{"compound": "Ti2SnP", "space_group": "P63/mmc", "method": "AM05", "volume per atom [Å³/atom]": 17.5}
{"compound": "Na2Ga2SeTe3", "space_group": "Fmm2", "system": "-2.4% biaxial strain in the (010) plane", "method": "SevenNet-l3i5 (machine-learned potential)", "volume per atom [Å³/atom]": 27.3}
{"compound": "rhombohedral Hg2SnPb2Te5", "space_group": "R3m", "method": "PBEsol", "volume per atom [Å³/atom]": 30.3}
{"compound": "Pb3Si", "space_group": "Pmma", "method": "r2SCAN", "volume per atom [Å³/atom]": 35.7}
{"compound": "Ta4Nb7", "space_group": "P-1", "system": "-1.5% biaxial strain in the (001) plane", "method": "PBEsol", "volume per atom [Å³/atom]": 17.4}
{"compound": "hexagonal PtLa", "space_group": "P6_3/mmc", "method": "HSE06", "volume per atom [Å³/atom]": 26.6}
{"compound": "triclinic SnHf2In4O12", "space_group": "P1", "method": "PBEsol", "volume per atom [Å³/atom]": 12.2}
{"compound": "orthorhombic MoNb11", "space_group": "Immm", "method": "PBEsol", "volume per atom [Å³/atom]": 17.3}
{"compound": "SrSb4O6Br2", "space_group": "I4/mmm", "system": "+1.5% biaxial strain in the (001) plane", "method": "rVV10", "volume per atom [Å³/atom]": 18.8}
{"compound": "C5H5ClIAs", "space_group": "P21/m", "system": "at 1 GPa", "method": "r²SCAN+D3(BJ)", "volume per atom [Å³/atom]": 14.9}
{"compound": "Ca3Ga2O6", "space_group": "I4/mmm", "method": "MACE-MPA-0 (machine-learned potential)", "volume per atom [Å³/atom]": 12.8}
{"compound": "15R-ZnS", "space_group": "R3m", "system": "-0.75% axial strain in the [0001] direction", "method": "PBEsol", "volume per atom [Å³/atom]": 19.2, "expt.": "unstrained ZnS (15-layer polytype, R3m): volume 19.85 Å³/atom (diffraction)"}
{"compound": "rhombohedral TiIn2CoO6", "space_group": "R3", "system": "+0.75% (0001) biaxial strain", "method": "PBEsol", "volume per atom [Å³/atom]": 11.4}
{"compound": "monoclinic Cu2AgFrS2", "space_group": "C2/m", "system": "ordered C2/m structure with 67% unlike-atom pairs", "method": "PBEsol", "volume per atom [Å³/atom]": 28.4}
{"compound": "tetragonal Li2Ba2STeF2", "space_group": "P4mm", "method": "PET-MAD-S 1.6 (machine-learned potential)", "volume per atom [Å³/atom]": 22.3}
{"compound": "tetragonal Ir4MnGe6", "space_group": "I-42m", "method": "r2SCAN", "remark": "not the ground state", "volume per atom [Å³/atom]": 17.2}